HgCdTe2 in #160 by HSE06+D3 => volume per atom 33 Å^3/atom
BaAl5 in #191 by PBEsol => volume per atom 21 Å^3/atom
GdAg2 in I4/mmm by r2SCAN => volume per atom 22 Å^3/atom [experimental value: volume 21.84 Å³/atom (diffraction)]
Ca5PbGe2 in #140 by r2SCAN+rVV10 => volume per atom 29 Å^3/atom
TaCuAl in #38 by r2SCAN => volume per atom 14 Å^3/atom
La3Cu4Sn4 in #71 by r2SCAN => volume per atom 23 Å^3/atom
Ca5Al2Si3O14 in #15 by r2SCAN => volume per atom 10 Å^3/atom
Ba8Pt8Te9O47 in P1, no spin by r2SCANh => volume per atom 16 Å^3/atom
Nb12Al3C8 in #193, spin-unpolarized by r2SCAN => volume per atom 13 Å^3/atom
Nb4MoC4 in #87 by r2SCAN => volume per atom 12 Å^3/atom
Zn2Fe(PO4)2 in #14 by r2SCAN+U => volume per atom 13 Å^3/atom
Ca7Ni12MnO32 in #8 by HSE06 => volume per atom 11 Å^3/atom
Fe4Co in #139 by r2SCAN => volume per atom 12 Å^3/atom
MgZr4N5 in #87 by r2SCAN+rVV10 => volume per atom 12 Å^3/atom
ZrSnSe4 in #164 by r2SCAN => volume per atom 27 Å^3/atom
Al3BN4 in #8 by r2SCAN => volume per atom 9 Å^3/atom